Computed values

PdNiGe2 [Pmn21], +0.5% uniaxial strain along [001] / DFT (r2SCAN) / volume 14.8 A^3/atom
Ta5Ge3 [P63/mcm] / PET-OMat-S (machine-learned potential) / volume 16.9 A^3/atom
TaNbC2 [R-3m], +2% uniaxial strain along [11-20] / PET-OMat-S (machine-learned potential) / volume 11.4 A^3/atom
B2 NiMn [Pm-3m, No. 221], at 15 GPa / MEAM (force field) / volume 10.8 A^3/atom; vs lab value: NiMn (Pm-3m) at ambient pressure: volume = 13.23 Å³/atom (diffraction)
tin lead hafnium oxide SnPbHf<sub>2</sub>O<sub>6</sub> [Amm2, No. 38], (010) biaxial strain, ε = +1% / DFT-LDA / volume 13.9 A^3/atom
Ir<sub>2</sub>Pt<sub>2</sub>GeSi<sub>3</sub> [Pm, No. 6] / DFT (r2SCAN) / volume 15.0 A^3/atom
gallium yttrium nitride GaYN<sub>2</sub> [R3m, No. 160] / MS2 / volume 14.7 A^3/atom
L12 Ni<sub>3</sub>Mn [Pm-3m, No. 221] / SCAN / volume 11.0 A^3/atom; vs lab value: volume = 11.60 Å³/atom (diffraction)
orthorhombic Mo₃ReS₈ [Imm2] / GFN1-xTB (tight binding) (remark: doubtful: it relaxed to a cell whose proportions differ from the given one's by over 8%) / volume 17.7 A^3/atom
defect chalcopyrite CdIn<sub>2</sub>Se<sub>4</sub> [I-4, No. 82], (100) biaxial strain, ε = +2.4% / DFT (PBE) / volume 30.8 A^3/atom
zinc copper tin oxide ZnCu<sub>2</sub>SnO<sub>4</sub> [P4mm, No. 99], at 6 GPa / rev-vdW-DF2 / volume 12.0 A^3/atom
Ca<sub>2</sub>SO [P4/mmm, No. 123] / DFT (PBEsol) / volume 18.4 A^3/atom